| Compound | Space group | Case | Theory | Remark | Result | experiment |
|---|---|---|---|---|---|---|
| V6AlGa | Amm2 | on the lattice of Ta6AlGa | BEEF-vdW | - | density of states within about 0.2 eV of the Fermi level 1.195 states/eV per atom | - |
| BaCaTi2O6 | Pmm2 | +1.2% biaxial strain in the (100) plane | DFT (r2SCAN) | - | volume 12.5 Å³ per atom | - |
| ThFe2Si2 | I4/mmm | - | optB86b-vdW | - | density of states within about 0.2 eV of the Fermi level 0.623 states/eV per atom | - |
| monoclinic B₅N₂Sb₃ | Cm, No. 8 | - | DFT (r2SCAN) | - | formation energy 0.58 eV per atom | - |
| 1T-NbS₂ | - | at 1 GPa | r²SCAN+D3(BJ) | - | volume 18.8 Å³ per atom | - |
| orthorhombic LaTaN₂O | Fmmm, No. 69 | initial structure: Fmmm | HLE17 | - | median energy of the optical transitions 3.268 eV | - |
| Cs2NaRhF6 | Fm-3m | - | TPSSh | - | calculated band gap 3.56 eV | - |
| Ba2ZnSeO6 | Fm-3m | -1.2% uniaxial strain along [001] | HSEsol | - | calculated smallest direct gap 1.112 eV | - |
| triclinic Cd₂Hg₂Te₃S | P1, No. 1 | - | DFT (r2SCAN) | - | calculated band gap 0.29 eV | - |
| TiMn2Fe5 | I4/mmm | at 2.5 GPa | DFT (LDA) | doubtful | volume 10.3 Å³ per atom | - |
| monoclinic FeCo₃Si₂ | C2/m, No. 12 | - | DFT (PBEsol) | - | formation energy -0.46 eV per atom | - |
| orthorhombic LaAuSbBi | Pmm2, No. 25 | -2% axial strain in the [001] direction | vdW-DF-C09 | - | density of states within about 0.2 eV of the Fermi level 0.366 states/eV per atom | - |
| FeTeCl7 | P1 | at 4 GPa | rev-vdW-DF2 | - | volume 23.3 Å³ per atom | FeTeCl7 (P1) at ambient pressure: volume 29.35 Å³/atom (diffraction) |
| triclinic Os₂Sb₂TeS | P-1, No. 2 | - | DFT (r2SCAN) | - | volume 20.7 Å³ per atom | - |
| trigonal NaLiSc₂S₄ | P3m1, No. 156 | - | PET-OMAD-S (machine-learned potential) | - | volume 18.7 Å³ per atom | - |
| tetragonal TiNi₂Au | P4/mmm, No. 123 | - | DFT (PBEsol) | - | lowest optical phonon at the zone centre (negative if imaginary) 87.77 cm⁻¹ | - |
| InSnTe | R-3m | - | HSE06+D3(BJ) | - | calculated band gap 0.30 eV | - |
| tetragonal Ba₂Pt₂Pd₂P₃ | I-4m2, No. 119 | - | PET-MAD-S 1.6 (machine-learned potential) | - | elastic constant C44 42.16 GPa; Poisson's ratio (Hill average) 0.318; longitudinal speed of sound in a polycrystal 4.259 km/s; transverse speed of sound in a polycrystal 2.199 km/s; elastic Debye temperature 268.5 K | - |
| triclinic PbBiAsS₅ | P-1, No. 2 | - | DFT (PBEsol) | - | calculated smallest direct gap 1.544 eV | - |
| monoclinic NaCrHfTe₄ | Cm, No. 8 | FM spin arrangement | DFT (PBEsol) | - | formation energy -0.58 eV per atom | - |
| GaIn4As2Sb3 | I-4m2 | +1% uniaxial strain along [100] | DFT (r2SCAN) | - | energy relative to the unstrained cell 0.604 meV/atom; uniaxial stress, positive in tension 0.646 GPa | - |
| tetragonal SrCaSn₂O₆ | P4/mmm, No. 123 | - | MACE-MPA-0 (machine-learned potential) | - | elastic constant C44 70.74 GPa; Poisson's ratio (Hill average) 0.262; longitudinal speed of sound in a polycrystal 6.758 km/s; transverse speed of sound in a polycrystal 3.840 km/s; elastic Debye temperature 531.6 K | - |
| monoclinic In₃GaAl₂N₆ | Cm, No. 8 | - | DFT (PBEsol) | - | volume 12.9 Å³ per atom | - |
| triclinic C₈H₈N₁₈O₈ | P-1, No. 2 | - | rVV10 | - | hole mass (harmonic mean over directions) 5.035 m_e | - |
| Mg4IrNiIn2 | P-6m2 | - | optB88-vdW | - | volume 19.3 Å³ per atom | - |
| monoclinic Pb₂SiGe₂ | Cm, No. 8 | -1% axial strain in the [100] direction | PET-MAD-S 1.6 (machine-learned potential) | - | volume 28.8 Å³ per atom | - |
| ordered GeSe₀.₅Te₀.₅ | - | two-dimensional crystal, uniaxial strain εxx = +3%, x ∥ shortest lattice vector | MS0 | - | mean electron effective mass 0.11 electron masses | - |
| monoclinic C₆H₉N₃S₂ | P2₁, No. 4 | at 1 GPa | rVV10 | - | mean electron effective mass 1.95 electron masses | - |
| monoclinic As₂SO₂ | C2, No. 5 | - | GLLB-SC | - | mean electron effective mass 0.92 electron masses | - |
| Nb7Ru | Im-3m | +4.5% uniaxial strain along [001] | vdW-DF2 | - | density of states within about 0.2 eV of the Fermi level 1.011 states/eV per atom | - |
| CrPt2 | Immm | - | r²SCAN+rVV10 | not the ground state; doubtful | volume 13.8 Å³ per atom | - |
| monoclinic PtAgF₄ | C2/m, No. 12 | - | DFT (PBEsol) | doubtful | lattice constant b 6.660 Å; lattice constant c 3.835 Å | - |